## CsCl-type CaTl in Pm-3m
PBEsol results
mean atomic volume: 27.7 A^3/atom
experiment: volume = 28.47 Å³/atom (diffraction)

## wurtzite ZnS
PBE+D3 results
electron effective mass m*: 0.18 m_e
experiment: electron mass = 0.28 m_e (experimental value quoted from Madelung's 1992 compilation)